With r2SCAN, we obtain for Zn2ScSn in P4/mmm a density of states within about 0.2 eV of the Fermi level of 0.273 states/eV per atom, a mean Fermi velocity of 8.764 10⁵ m/s, a Drude plasma energy (mean over directions) of 5.576 eV, a Drude plasma energy (in the basal plane) of 5.654 eV, a Drude plasma energy (along c) of 5.416 eV and a resistivity times mean free path, ρλ (mean over directions) of 14.63 10⁻¹⁶ Ω m².

With PBEsol, we obtain for YAgIn5 in P4/mmm a density of states within about 0.2 eV of the Fermi level of 0.439 states/eV per atom.

Calculations on SiWO5 in Amm2 with HLE17 yield a density of states within about 0.2 eV of the Fermi level of 0.186 states/eV per atom.

With LDA, we obtain for rock-salt TaC in Fm-3m (+3% uniaxial strain along [110]) a density of states within about 0.2 eV of the Fermi level of 0.313 states/eV per atom, a mean Fermi velocity of 9.366 10⁵ m/s, a Drude plasma energy (mean over directions) of 8.216 eV, a resistivity times mean free path, ρλ (mean over directions) of 7.000 10⁻¹⁶ Ω m² and a uniaxial stress, positive in tension of 13.98 GPa. In experiments on unstrained TaC (Fm-3m), the plasma energy is 7.9 eV (fit to optical phase data).

Calculations on LaPdCuGa in R3m with PBEsol yield a density of states within about 0.2 eV of the Fermi level of 0.676 states/eV per atom, a mean Fermi velocity of 4.335 10⁵ m/s, a shear modulus (Hill average) of 27.85 GPa, a Young's modulus (Hill average) of 75.14 GPa, an elastic constant C11 of 140.6 GPa and an elastic constant C12 of 66.28 GPa.

With HSE06, we obtain for CaNi3Al2 in P6/mmm (at 8 GPa) (remark: doubtful) a density of states within about 0.2 eV of the Fermi level of 0.222 states/eV per atom.

Calculations on MoTi3C4 in I4/mmm with LDA yield a density of states within about 0.2 eV of the Fermi level of 0.295 states/eV per atom.

Calculations on ZrTaSnS6 in P3m1 with rVV10 yield a density of states within about 0.2 eV of the Fermi level of 0.306 states/eV per atom.

Calculations on Nb2MoRu in P4/mmm with r2SCAN yield a density of states within about 0.2 eV of the Fermi level of 0.374 states/eV per atom, a mean Fermi velocity of 6.308 10⁵ m/s, a shear modulus (Hill average) of 106.3 GPa, a Young's modulus (Hill average) of 278.0 GPa, an elastic constant C11 of 372.0 GPa and an elastic constant C12 of 207.2 GPa.

Calculations on Ti4N in Cmmm with PBEsol yield a density of states within about 0.2 eV of the Fermi level of 0.713 states/eV per atom, a Drude plasma energy (mean over directions) of 2.749 eV and a resistivity times mean free path, ρλ (mean over directions) of 17.30 10⁻¹⁶ Ω m².

Calculations on CaAg2Ge2 in I4/mmm with r2SCAN yield a density of states within about 0.2 eV of the Fermi level of 0.282 states/eV per atom, a Drude plasma energy (mean over directions) of 5.393 eV, a Drude plasma energy (in the basal plane) of 4.936 eV, a Drude plasma energy (along c) of 6.208 eV, a resistivity times mean free path, ρλ (mean over directions) of 15.79 10⁻¹⁶ Ω m² and a resistivity times mean free path, ρλ (in the basal plane) of 18.76 10⁻¹⁶ Ω m².

Calculations on Sc2AgGa3 in P3m1 with WC yield a density of states within about 0.2 eV of the Fermi level of 0.292 states/eV per atom.

Calculations on V5Mg in Cmmm with PBEsol yield a density of states within about 0.2 eV of the Fermi level of 1.005 states/eV per atom.

With r2SCAN+D3(BJ)-ATM, we obtain for BaRu2Sn in R-3m a density of states within about 0.2 eV of the Fermi level of 0.517 states/eV per atom, a mean Fermi velocity of 4.493 10⁵ m/s, a spin polarisation near the Fermi level of 59.38 % and a largest spin moment on one atom of 0.844 μB.

With LDA, we obtain for ZrAlC2 in P4/mmm a density of states within about 0.2 eV of the Fermi level of 0.596 states/eV per atom and a mean Fermi velocity of 4.425 10⁵ m/s.

With r2SCAN, we obtain for MoN in R3m a density of states within about 0.2 eV of the Fermi level of 0.370 states/eV per atom, a mean Fermi velocity of 6.633 10⁵ m/s, a Drude plasma energy (mean over directions) of 6.739 eV, a Drude plasma energy (in the basal plane) of 8.049 eV, a Drude plasma energy (along c) of 2.578 eV and a resistivity times mean free path, ρλ (mean over directions) of 7.786 10⁻¹⁶ Ω m².